PBEsol run on Ca3Ag2Zn(100) in Cmmm, film thickness 5.1 Å finished: theoretical energy gap = 0.0 eV
HSEsol run on rhombohedral perovskite LaNiO3 finished: theoretical energy gap = 0.0 eV; vs measured: band gap 0 eV (a metal, no gap)
PBEsol run on La2PdN2 in I4/mmm finished: theoretical energy gap = 0.0 eV
HSE06+D3 run on HfSn2Se6 in R-3 finished: theoretical energy gap = 1.0 eV